DFT-HSE06 gives antifluorite K2ReCl6 in Fm-3m (+1.5% uniaxial strain along [001]) (remark: not the ground state) a largest local magnetic moment (spin contribution) of 2.613 μB, an energy relative to the unstrained structure of 0.203 meV per atom and a uniaxial normal stress (compression negative) of 0.197 GPa. Experiment gives unstrained K2ReCl6 (Fm-3m) an ordered moment of 2.7 μB (for Re, neutron diffraction).
SevenNet-l3i5 (machine-learned potential) predicts that copper(II) hexafluorozirconate in P2$_1$/c, #14 has a G$_{VRH}$ of 13.60 GPa, an E$_{VRH}$ of 33.34 GPa, a highest Γ-point phonon frequency of the simulation cell of 631.1 cm⁻¹, an E − E(P-1 ordering) of 128.2 meV per atom, a Poisson's ratio (Voigt–Reuss–Hill average) of 0.225 and a longitudinal wave speed c$_L$ in a polycrystal of 3.192 km s⁻¹.
PET-MAD-S 1.6+D3(BJ) (machine-learned potential) predicts that C$_2$H$_5$F$_6$N$_2$Sb in P2$_1$/c, #14 has a V/N of 10.9 Å^3/atom. As measured, it has a volume of 11.39 Å³/atom (143 K, diffraction).
DFT-PBEsol predicts that Al$_4$NiPtRu$_2$ in P4mm, #99 has a ΔE$_f$ of -0.76 eV/atom.